Calculated properties

Within MVS, Mn3Co4Pt in P-4m2 is found to have a near-Fermi-level density of states (DOS, window half-width ≈ 0.2 eV) of 1.344 states/eV per atom, a spin polarization P close to the Fermi level of 3.13 % and a highest spin moment of any atom of 4.031 μ_B. ZnGa2Se4 in Fd-3m (ε_[110] = -4.5%, uniaxial) was studied in GGA-PBEsol, where its calculated bandgap energy equals 0.28 eV. In the lab, unstrained ZnGa2Se4 (defective stannite, I-42m) shows a band gap of 2.32 eV (single crystal, 298 K, optical absorption).